DFT results

AlCr₂ [I4/mcm, no. 140] was studied in MACE-MPA-0 (machine-learned potential), where its formation energy equals 0.32 eV atom⁻¹. Experiment gives AlCr2 (C11, I4/mmm) a formation enthalpy of -32.7 kJ/mol.
Within rVV10, Mo₂Se₈VZr [Pmm2, no. 25] is found to have a formation energy of -0.67 eV atom⁻¹.
AgTi [Imma, no. 74] was studied in PET-OMat-S (machine-learned potential), where its formation energy equals 0.15 eV atom⁻¹. When AgTi (P4/nmm) is measured, the formation enthalpy is -3.199 kJ/mol (powder, direct synthesis calorimetry).
Mo₃S₇TeV [Pm, no. 6] was studied in DFT (LDA) (remark: doubtful: it includes the strain energy of another functional's geometry), where its formation energy equals -1.04 eV atom⁻¹.
Within r²SCAN+D4, C₁₆H₁₁IO [P1, no. 1] is found to have a formation energy of -0.08 eV atom⁻¹.
Within DFT-PBEsol, Al₅GeIr₄ [Cmmm, no. 65] is found to have a formation energy of -0.56 eV atom⁻¹.
Ga₂Te₅ [C2/c, no. 15] was studied in rVV10, where its formation energy equals -0.21 eV atom⁻¹.
NbScTa [P3m1, no. 156] was studied in DFT (LDA) (remark: doubtful: it includes the strain energy of another functional's geometry), where its formation energy equals 0.14 eV atom⁻¹.
Within WC, CuMg₂ [Fm3̄m, no. 225] is found to have a formation energy of 0.07 eV atom⁻¹. In experiments on CuMg2 (Fddd), the formation enthalpy is -29.41 kJ/mol (calorimetry).
AgI₆Na [P1̄, no. 2] was studied in DFT-r2SCAN, where its formation energy equals -0.57 eV atom⁻¹.
Within r²SCAN+SOC, HfLa [Pm3̄m, no. 221] is found to have a formation energy of 0.43 eV atom⁻¹.
HfPtS₄ [P2/m, no. 10] was studied in vdW-DF-C09 (remark: doubtful: it includes the strain energy of another functional's geometry), where its formation energy equals -1.14 eV atom⁻¹.
Within SevenNet-0 (machine-learned potential), GaSe₄Te₄W₄ [F4̄3m, no. 216] is found to have a formation energy of -0.37 eV atom⁻¹.
Within BLYP, BiO₆Sr₃ [R3̄, no. 148] is found to have a formation energy of -2.23 eV atom⁻¹.
Ni₃Pd₄Sn₂ [C2/m, no. 12] was studied in DFT-PBEsol, where its formation energy equals -0.31 eV atom⁻¹.
Au₂GaMg₂ [Immm, no. 71] was studied in TM (remark: doubtful: it includes the strain energy of another functional's geometry), where its formation energy equals -0.34 eV atom⁻¹.